Computed values

At the r2SCAN level, EuZn2PN4 [I-42m] shows an on-site magnetic moment m_N of -0.08 μB.
According to r2SCAN+SOC, AgSbS [Pnma, orthorhombic] (remark: The undoped crystal's own electrons and holes change the coefficient by 10 μV/K or more up to 10¹⁸ per cm³ at 300 K, up to 10¹⁹ at 600 K and up to 10²⁰ at 900 K, and the second set's often at heavier doping and lower temperature too. Those values, of which some even have their sign reversed, hang on the gap, and on giving electrons and holes the same relaxation time. r2SCAN usually makes a gap too narrow) has a Seebeck coefficient S of the undoped material at 300 K of -8 uV/K.
According to HSE06, C_N in a-Si36.36O45.45N18.18 (site-to-site average) (remark: this method missed its lab check in oxides; a learned potential made the glass; HSE06 spreads holes too much in silica; only 3 of 6 sites gave a value; often inside a band) has a vertical defect level above E_v, charge state 0 to +1 of -0.65 eV and a vertical (Franck–Condon) 0 → +1 transition level below the CBM of 6.22 eV.
According to r2SCAN, the 197Au nuclear gamma resonance (NGR) spectrum of FePdPtAu [P4mm, tetragonal] has a ΔE_Q(Au) of 0.23 mm/s, a principal EFG component V_zz at the Au site of 2.15 ×10²¹ V/m² and a gold electric field gradient (EFG) asymmetry parameter of 0.00.
At the DD-RSH-CAM level, N_S in Ba2Cu2Cd2S5 [C2/m, monoclinic] (on the 4i (0.13, 0, 0.44) site) shows an E(0/−1) - E_VBM of 1.41 eV and an E_CBM - E(0/−1) of 1.35 eV.
At the G₀W₀@r2SCAN, plus r2SCAN's shift by spin-orbit coupling level, LiCu3TiS4 [P-43m] (on the r2SCAN structure) shows a calculated energy gap of 2.64 eV. When it is measured, the band gap is 2.23 eV (powder, diffuse reflectance).
At the r2SCAN level, Y5Ni2Sb [I4/mcm] shows a number of interstitial electrons per formula unit of 0.12.
At the r2SCAN level, Zr55Ir37Ni8 metallic glass (remark: a learned potential made the glass; the density missed its lab check) shows a mean coordination by solid-angle shells of 12.053 and a mean bond length by solid-angle shells of 2.997 Å.
At the r2SCAN with HSE06 band edges level, O_i in Hf7ZrO16 [P-1, triclinic] (growth conditions giving the lowest defect formation energy) shows a defect formation energy ΔH_D,q (q = +2, E_F = E_V) of 1.17 eV.
According to r2SCAN+SOC, Co2Rh3Pt3 [Pmmm, orthorhombic] has a magnetic anisotropy constant K of 1.42 MJ/m³, a magnetic anisotropy energy (MAE) of 0.49 meV per magnetic atom, an anisotropy field of 5.1 T, a magnetic hardness parameter κ of 1.91 and a theoretical maximum energy product of 97 kJ/m³.
At the r2SCAN level, BaSr4Ir [C2/c, monoclinic] shows a principal EFG component V_zz at the Ba site of 1.72 ×10²¹ V/m², a barium electric field gradient (EFG) asymmetry parameter of 0.88, a Ba quadrupolar coupling magnitude of 9.81 MHz, a principal EFG component V_zz at the Ir site of 4.79 ×10²¹ V/m² and an iridium electric field gradient (EFG) asymmetry parameter of 0.56.
At the r2SCAN+rVV10 with HSE06 band edges level, the cubic Ca3BiN (100)/orthorhombic GeAsSe (001) heterojunction (remark: this method missed its lab check) shows a CBM of Ca3BiN relative to GeAsSe of -0.04 eV.
According to r2SCAN+SOC, Sr2Co3 [P-3m1, trigonal] has a magnetic anisotropy constant K of 0.032 MJ/m³ and a magnetic anisotropy energy (MAE) of 0.0084 meV per magnetic atom.
At the r2SCAN+SOC level, Hf5CoZn4 [P4/mmm] shows a magnetic anisotropy constant K of 0.66 MJ/m³ and a magnetic anisotropy energy (MAE) of 0.71 meV per magnetic atom.
According to r2SCAN, K3FeO3 [C2/m, monoclinic] has a Weiss constant θ of -283 K.
At the r2SCANh level, delta-dierbium trisulfide shows a formation energy per atom of -2.43 eV per atom.
According to HSE06, S on Bi's site in Bi2TeS2 [R3m] (site 3a at 0 0 0) has an E(+1/−1) - E_VBM of 0.67 eV and an E_CBM - E(+1/−1) of 0.49 eV.
At the r2SCAN level, the 197Au nuclear gamma resonance (NGR) spectrum of Ca6Au2N3Cl [P-3m1, trigonal] shows a ΔE_Q(Au) of 1.68 mm/s, a principal EFG component V_zz at the Au site of 15.9 ×10²¹ V/m² and a gold electric field gradient (EFG) asymmetry parameter of 0.00.
According to r2SCAN+rVV10 with HSE06 band edges, the cubic GaN (111)A/4H SiC (0001)B heterojunction has a VBM of GaN relative to SiC of -1.08 eV and a CBM of GaN relative to SiC of -1.22 eV.
According to GW (G₀W₀@r2SCAN), Cu2InAlSe4 [I-4] has a calculated minimum direct band gap of 1.48 eV, a calculated SOC-corrected band gap of 1.45 eV and a calculated direct gap E_g,dir with spin-orbit coupling included of 1.45 eV.
At the r2SCAN+rVV10 level, the 189Os nuclear gamma resonance (NGR) spectrum of Y6OsI10 [P-1, triclinic] shows an osmium nuclear quadrupole coupling e²Qq of 73.28 mm/s, a principal EFG component V_zz at the Os site of 103 ×10²¹ V/m² and an osmium electric field gradient (EFG) asymmetry parameter of 0.03.
According to DD-RSH-CAM, Ti_Al in AlN (aluminium nitride) [P4_2/mnm, tetragonal] has an E_CBM - E(0/−1) of 0.36 eV.
According to r2SCAN+SOC, Ni9Ga2Te [P4/mmm, tetragonal] has a magnetic anisotropy constant K of 0.080 MJ/m³ and a magnetic anisotropy energy (MAE) of 0.0087 meV per magnetic atom.
At the r2SCAN level, the 193Ir nuclear gamma resonance (NGR) spectrum of Sc2IrPtIn4 [Amm2, orthorhombic] shows a ΔE_Q(Ir) of 2.26 mm/s, a principal EFG component V_zz at the Ir site of 14.5 ×10²¹ V/m² and an iridium electric field gradient (EFG) asymmetry parameter of 0.28.
At the r2SCAN level, the V 2p core level of CaV2O5 [Pmmn] (reference: vanadium, in space group 229) shows an E_B referred to the valence-band maximum (VBM) of 514.08 eV, a core-electron binding energy shift (ΔCEBE) of 1.98 eV and a core-level shift due to final-state effects of 0.50 eV.
According to r2SCAN, Na3Sc(BO3)2 [P2_1/c, monoclinic] (evaluated at temperature T = 300 K) has a median lifetime of heat-carrying phonons along the direction of highest thermal conductivity of 1.0 ps.
According to DD-RSH-CAM, N on O's site in Ag2MgGeO4 [I-4] has an E(0/−1) - E_VBM of 2.73 eV and an E_CBM - E(0/−1) of 0.68 eV.
At the r2SCAN level, Ga on InGaP2(110) shows an interface energy E_int of 0.61 J/m².
According to r2SCAN, TaMoRhPt [Pmmm, orthorhombic] has a principal EFG component V_zz at the Ta site of 2.75 ×10²¹ V/m², a tantalum electric field gradient (EFG) asymmetry parameter of 0.77, a Ta quadrupolar coupling magnitude of 211 MHz, a highest Ta NQR frequency of 42.3 MHz, a principal EFG component V_zz at the Mo site of 2.92 ×10²¹ V/m² and a molybdenum electric field gradient (EFG) asymmetry parameter of 0.24.
According to r2SCAN+rVV10, CeAgI4 [P2/m, monoclinic] has an E above hull of 45 meV/atom.
At the HSE06+SOC level, hole transport in tetragonal palladium monoxide shows a peak relaxation-time-normalized power factor at 300 K of 9.6 ×10¹⁰ W/(m K² s), a peak relaxation-time-normalized power factor at 600 K of 32 ×10¹⁰ W/(m K² s) and a peak relaxation-time-normalized power factor at 900 K of 59 ×10¹⁰ W/(m K² s).
At the r2SCAN level, IrPd2Bi4 [C2/m, monoclinic] shows a principal EFG component V_zz at the Ir site of 4.22 ×10²¹ V/m², an iridium electric field gradient (EFG) asymmetry parameter of 0.47, an Ir quadrupolar coupling magnitude of 83.3 MHz and a highest Ir NQR frequency of 43.1 MHz.